Calculations on PbS$_2$V (P6$_3$/mmc, No. 194) (-3% biaxial strain in the (11-20) plane) with rev-vdW-DF2 (remark: doubtful) yield a DOS near E$_F$ (about ±0.2 eV) of 0.317 states/eV per atom.
Calculations on NbO$_4$Ti (Imm2, No. 44) with DFT (PBEsol) yield a DOS near E$_F$ (about ±0.2 eV) of 0.613 states/eV per atom and a highest spin magnetic moment among all atomic sites of 0.000 μ_B.
Calculations on GaGe$_2$SbTe$_5$ (P3m1, No. 156) (-0.5% biaxial strain in the (0001) plane) with rev-vdW-DF2 yield a DOS near E$_F$ (about ±0.2 eV) of 0.318 states/eV per atom, a strain energy E$_s$ of 0.384 meV per atom and an average in-plane stress (σ$_{xx}$ + σ$_{yy}$)/2 (tensile > 0) of -0.338 GPa.
Calculations on PtPd3Ge4 (Pm) (-3% biaxial strain in the (001) plane) with PBE+SOC yield a DOS near E$_F$ (about ±0.2 eV) of 0.321 states/eV per atom.
Calculations on Fe$_3$GaGeMo$_3$ (Pm, No. 6) with DFT (PBEsol) yield a DOS near E$_F$ (about ±0.2 eV) of 0.733 states/eV per atom, a spin polarization near the Fermi level of -1.92 % and a highest spin magnetic moment among all atomic sites of 2.204 μ_B.
With optB88-vdW, we obtain for CN$_3$V$_4$ (P3m1, No. 156) (at 1.5 GPa) a DOS near E$_F$ (about ±0.2 eV) of 0.747 states/eV per atom.
Calculations on Al$_3$La$_2$Pb (Pmm2, No. 25) with r2SCAN meta-GGA yield a DOS near E$_F$ (about ±0.2 eV) of 0.385 states/eV per atom.
With r2SCAN meta-GGA, we obtain for rock-salt zirconium mononitride a DOS near E$_F$ (about ±0.2 eV) of 0.323 states/eV per atom, an average Fermi velocity of 10.50 10⁵ m/s, a Hill shear modulus of 156.5 GPa, a Young's modulus E in the Hill approximation of 392.0 GPa, an elastic stiffness c11 of 557.8 GPa and an elastic stiffness c12 of 117.0 GPa. As measured, it has a shear modulus of 153 GPa (rock salt, average shear modulus), a Young's modulus of 510 GPa (fcc), a C11 of 471 GPa (295 K, neutron scattering) and a C12 of 88 GPa (295 K, neutron scattering).
With DFT (PBEsol), we obtain for NbWMo (Fmm2) (+2.4% biaxial strain in the (001) plane) a DOS near E$_F$ (about ±0.2 eV) of 0.499 states/eV per atom, an average Fermi velocity of 7.729 10⁵ m/s, a strain energy E$_s$ of 21.33 meV per atom and an average in-plane stress (σ$_{xx}$ + σ$_{yy}$)/2 (tensile > 0) of 8.809 GPa.
With DFT-LDA, we obtain for InMg$_5$ (P$\bar{6}$2m, No. 189) (+1.5% uniaxial strain along [0001], other dimensions held) (remark: doubtful) a DOS near E$_F$ (about ±0.2 eV) of 0.430 states/eV per atom.
With DFT (PBEsol), we obtain for tantalum arsenide (P6$_3$/mmc, No. 194) a DOS near E$_F$ (about ±0.2 eV) of 0.288 states/eV per atom, an average Fermi velocity of 3.572 10⁵ m/s and a ΔE (vs. I41md phase) of 79.35 meV per atom.
With RPBE, we obtain for FeNi$_2$Pt (Pmma, No. 51) (+2.4% uniaxial strain along [100], other dimensions held) a DOS near E$_F$ (about ±0.2 eV) of 0.723 states/eV per atom, a spin polarization near the Fermi level of -56.05 % and a highest spin magnetic moment among all atomic sites of 3.023 μ_B.